crystal & space group & system & theory & remark & result & experimental value \\
\hline
ordered Hf0.5Zr0.5O2 & Pc, monoclinic & - & GW (G0W0 from PBE) & - & calculated minimum direct band gap 5.404 eV & - \\
fluorite-type NiSi2 & - & at a pressure of 4.5 GPa & revPBE & - & calculated electronic band gap 0.00 eV & - \\
Ge7S3Se4 & R3m, rhombohedral & R3m site ordering, fraction of unlike pairs = 43% & r²SCAN & doubtful: it includes the strain energy of another functional's geometry & relative energy taking the R3m atomic ordering with 29% unlike-species pairs as zero -0.195 meV/atom & - \\
CuHgC2O6 & R-3, rhombohedral & - & PBE & - & net spin moment 0.10 Bohr magnetons per atom & - \\
W3VCN3 & P3m1, trigonal & - & r²SCAN & - & density of states N(E) averaged over approximately E_F ± 0.2 eV 0.427 states/eV per atom & - \\
ordered Sn0.5Ge0.5Pb3 & P-42m, tetragonal & at a pressure of 6 GPa & MACE-MPA-0 (machine-learned potential) & - & cell volume per atom 34.0 Å^3/atom & - \\
InGaSb2 & P3m1 & +1% biaxial strain in the (0001) plane & PBEsol & - & cell length a 4.487 Å; length of lattice vector c 7.303 Å; ρ_calc 5.583 g/cm³; average nearest-neighbor distance 2.704 Å; shortest center-to-vertex distance in the In coordination polyhedron 2.782 Å; distance from indium to the furthest atom in its first coordination sphere 2.817 Å & - \\
GaIn5N6 & P31m, trigonal & - & PBEsol & - & cell volume per atom 14.7 Å^3/atom & - \\
NbAs & I4_1md, tetragonal & ε_biax = +1.5% in the (100) plane & PBE & - & energy difference ΔE with respect to the unstrained lattice 5.761 meV/atom; ⟨σ_∥⟩ (tension positive) 3.449 GPa & - \\
Cd2BeSSe2 & I-4m2 & - & SevenNet-l3i5 (machine-learned potential) & - & elastic stiffness c44 23.88 GPa; ν_VRH 0.344; polycrystalline P-wave velocity 4.082 km/s; polycrystalline transverse sound velocity 1.991 km/s; θ_D from the mean sound velocity 230.2 K & - \\
rhombohedral perovskite GaLaO3 & - & +1.5% [0001] uniaxial strain & r2SCAN+D4 & - & energy difference ΔE with respect to the unstrained lattice 2.313 meV/atom; axial stress under uniaxial loading (tensile positive) 4.202 GPa & - \\
AlZr3N & Cmcm, orthorhombic & ε_biax = -0.5% in the (001) plane & PBEsol & - & density of states N(E) averaged over approximately E_F ± 0.2 eV 0.603 states/eV per atom & - \\
ordered BaHf0.5Zr0.5O3 & P4/mmm, tetragonal & - & PBEsol & - & CBM effective mass 0.47 m_0 & - \\
NiSi3P4 & I-42m & - & PBEsol & - & cell length a 5.163 Å; length of lattice vector c 10.35 Å; ρ_calc 3.211 g/cm³; average nearest-neighbor distance 2.191 Å; shortest center-to-vertex distance in the P coordination polyhedron 2.142 Å; distance from phosphorus to the furthest atom in its first coordination sphere 2.279 Å & a = 5.155, c = 10.345 Å (tetragonal famatinite type, 300 K, powder XRD) \\
ordered Bi2Se1.5Te1.5 & C2/m, monoclinic & - & LDA & - & cell volume per atom 30.7 Å^3/atom & - \\
ordered ZnSe0.5S0.5 & P6_3mc, hexagonal & - & PBEsol & without LO-TO splitting & ω_max(Γ) 329 cm-1 & - \\
ordered W0.5Mo0.5Se2 & - & sheet, biaxial in-plane strain ε = +1% & SCAN & - & orientationally averaged effective hole mass (harmonic average) 0.485 m_0 & - \\
In4NPSb2 & R3m, rhombohedral & - & PBEsol & - & cell volume per atom 26.9 Å^3/atom & - \\
Cd2Zn2Se3Te & Pmm2 & - & PBE & - & calculated minimum direct band gap 0.386 eV & - \\
Bi2O2Te & I4/mmm, tetragonal & in the Bi2O2Se lattice & PBEsol & - & softest optical mode frequency at q = 0 (negative if unstable) 81.99 cm-1 & - \\
InBPSb & P3m1, trigonal & - & PBE & doubtful: the gap is so narrow that the bands may be inverted & CBM effective mass 0.28 m_0 & - \\
Al2RhRu & P4/mmm, tetragonal & +2% [110] uniaxial strain & PBE & without LO-TO splitting & ω_max(Γ) 370 cm-1 & - \\
Hf3S5Se & P3m1, trigonal & - & PBE+D3(BJ) & without LO-TO splitting & ω_max(Γ) 327 cm-1 & - \\
As2FeAlS6 & R3m, rhombohedral & - & PBEsol & - & cell volume per atom 20.8 Å^3/atom & - \\